DFT results

Cu2ZnVS4 (I-42m) by PET-OMat-S (machine-learned potential) -> volume 19 Å^3/atom
Fe5BGe2 (I4/mcm, no. 140), under biaxial strain of +3% in the (100) plane by PBEsol -> volume 11 Å^3/atom
Sr-Pt-Ag compound Sr2PtAg (R3m, no. 160) by PET-MAD-S 1.6 (machine-learned potential) -> volume 35 Å^3/atom
CuHg2TlSe4 (Cm) by PBEsol -> volume 27 Å^3/atom
La-Ag-Al compound LaAg4Al2 (I4/mmm, no. 139) by MACE-MPA-0 (machine-learned potential) -> volume 20 Å^3/atom
Hf2TaTiO8 (hafnium tantalum titanium oxide) (C222, no. 21) by r²SCAN -> volume 13 Å^3/atom
SnPbSeTe (P4/nmm, no. 129), under biaxial strain of +1.5% in the (001) plane by rev-vdW-DF2 -> volume 32 Å^3/atom
MnS (I-4m2) by HSE06 -> volume 22 Å^3/atom; vs measured: MnS (F-43m): volume = 21.95 Å³/atom (diffraction)
IrMn7 (Fm-3m) by MACE-MPA-0 (machine-learned potential) -> volume 12 Å^3/atom
InAl4As4Sb (R3m, no. 160), under biaxial strain of -0.5% in the (0001) plane by PBEsol -> volume 25 Å^3/atom
L12 Ni3Si, under biaxial strain of -2% in the (110) plane by MACE-MPA-0 (machine-learned potential) -> volume 11 Å^3/atom
Lu3CuSnSe7 (lutetium copper tin selenide) (P63, no. 173) by r²SCAN -> volume 24 Å^3/atom
PbCd2Se3 (lead cadmium selenide) (P21/m, no. 11) by PET-OMat-S (machine-learned potential) -> volume 27 Å^3/atom
Cr-Au compound Cr5Au3 (P4/mmm, no. 123) by MACE-MPA-0 (machine-learned potential) -> volume 16 Å^3/atom
Sc5AlGaN7 (scandium aluminum gallium nitride) (R3m, no. 160) by MACE-MPA-0 (machine-learned potential) -> volume 11 Å^3/atom
WC-type MoC, -2% uniaxial deformation along [1-100] by MACE-MPA-0 (machine-learned potential) -> volume 10 Å^3/atom
YbFe2Ge2 (ytterbium iron germanide) (I4/mmm, no. 139), antiferromagnetic order between adjacent (001) planes by r²SCAN -> volume 17 Å^3/atom
V2CrRh9 (P4/mmm) by r²SCAN -> volume 13 Å^3/atom
Ir-Ni compound Ir8Ni (I4/mmm, no. 139) by HSE06 -> volume 14 Å^3/atom
ZnPbHg6Se8 (zinc lead mercury selenide) (Pm, no. 6) by PET-OMat-S (machine-learned potential) -> volume 31 Å^3/atom
CaCdC2O6 (R-3, no. 148) by MACE-MPA-0 (machine-learned potential) -> volume 12 Å^3/atom
Sc2GeO4 (Fd-3m, no. 227), at 12 gigapascals by PET-OMat-S (machine-learned potential) -> volume 12 Å^3/atom
MgPt6Ga (P4/mmm) by HSE06 -> volume 15 Å^3/atom
Ti2W2CoPt3Si8 (C2/m, no. 12) by SevenNet-0 (machine-learned potential) (remark: doubtful: it relaxed to a cell whose proportions differ from the given one's by over 8%) -> volume 14 Å^3/atom
COTe (R3m, no. 160) by optB88-vdW -> volume 27 Å^3/atom
Ru-Rh-Ni-Ir compound RuRhNiIr (Cmm2, no. 35) by PBEsol -> volume 13 Å^3/atom
Ti3GaC (titanium gallium carbide) (Pm-3m, no. 221), under biaxial strain of -1.5% in the (001) plane by r²SCAN+SOC -> volume 14 Å^3/atom
FeNb2S6 (iron niobium sulfide) (Cm, no. 8), -0.8% uniaxial deformation along [010] by HSE06+D3 -> volume 18 Å^3/atom
Zn4SSe3 (Amm2) by PET-OMat-S (machine-learned potential) -> volume 23 Å^3/atom
C14H20AuF12N2O2 (P2/c, no. 13) by LDA+U -> volume 9 Å^3/atom
Ca3MgZn2N2P2 (Pm, no. 6) by r²SCAN -> volume 18 Å^3/atom
Mg2CdZnTe4 (magnesium cadmium zinc telluride) (I-42m, no. 121), under biaxial strain of -2% in the (001) plane by PBEsol -> volume 32 Å^3/atom